According to PBE, ordered HfTa0.5Nb0.5C2 (C2/m) (-1% biaxial strain in the (001) plane) has a density of states within about 0.2 eV of the Fermi energy of 0.292 states/eV per atom, an E_strain of 4.812 meV/atom and a mean in-plane normal stress in the tension-positive convention of -6.597 GPa.

At the PBE level, AlGaYN3 (Cm) (-1.5% uniaxial strain along [001]) shows a length of lattice vector a of 5.887 Å, a cell length b of 10.30 Å, a unit-cell edge length c of 5.151 Å, a theoretical density of 4.841 g/cm3, an average nearest-neighbour interatomic distance of 1.978 Å and a smallest first-neighbour distance of nitrogen of 1.889 Å.

At the PBEsol level, lutetium oxide fluoride (LuOF) (R-3m) shows a mean atomic volume of 12.6 A^3/atom.

At the MACE-MPA-0 (machine-learned potential) level, ordered Cd0.5Mg0.5Cl2 (I-4) (remark: doubtful: it relaxed to a cell whose proportions differ from the given one's by over 8%) shows an arithmetic mean of the Voigt and Reuss shear moduli of 2.94 GPa, a VRH Young's modulus of 7.40 GPa, an elastic stiffness c11 of 8.23 GPa, an elastic stiffness c12 of 1.48 GPa, an elastic stiffness c13 of 5.00 GPa and an elastic stiffness c33 of 9.62 GPa.

At the mBJ level, ordered Sn0.5Ge0.5S0.25Se0.75 (Pm) (+3.6% shear strain between [010] and [001]) shows a hole effective mass (harmonic mean over directions) of 0.432 m_e.

At the PBE level, Mg3PbS4 (R3m) (at 2 GPa) shows a mean atomic volume of 24.8 A^3/atom.

At the LDA+U level, Ru3O4 (Fd-3m) (on the lattice of Fe3O4) shows a maximum atom-resolved spin moment of 0.249 Bohr magnetons.

According to GLLB-SC, GaInZn2O5 (P63/mmc) (+3% biaxial strain in the (0001) plane) has a calculated direct gap Eg,dir of 3.123 eV. Experimentally, unstrained GaInZn2O5 (P63/mmc) has a band gap of 3.16 eV (powder, diffuse reflectance).

According to PBEsol, thallium gallium ditelluride (TlGaTe2) (R-3m) has a lowest zone-center optical phonon frequency (negative if imaginary) of 53.22 cm^-1.

At the PBEsol level, scandium(III) oxide (Sc2O3) (R3m) (at 4 GPa) shows a mean atomic volume of 11.8 A^3/atom. In the lab, Sc2O3 (Ia-3) at ambient pressure shows a volume of 11.96 Å³/atom (diffraction).

At the r2SCAN+rVV10 level, ordered CsPbCl1.5I1.5 (P-4m2) shows a conduction-band effective mass of 0.41 m_e.

According to PET-OMat-S (machine-learned potential), Hf2Nb2CN3 (Pm) (-0.75% biaxial strain in the (001) plane) has a mean atomic volume of 11.5 A^3/atom.